Simulation summary

crystal, symmetry, lab value, functional, volume [Å³ per atom]
MgO, P63/mmc, "MgO (Fm-3m): volume = 9.35 Å³/atom (300 K, diffraction)", DFT-HSE06, 9.4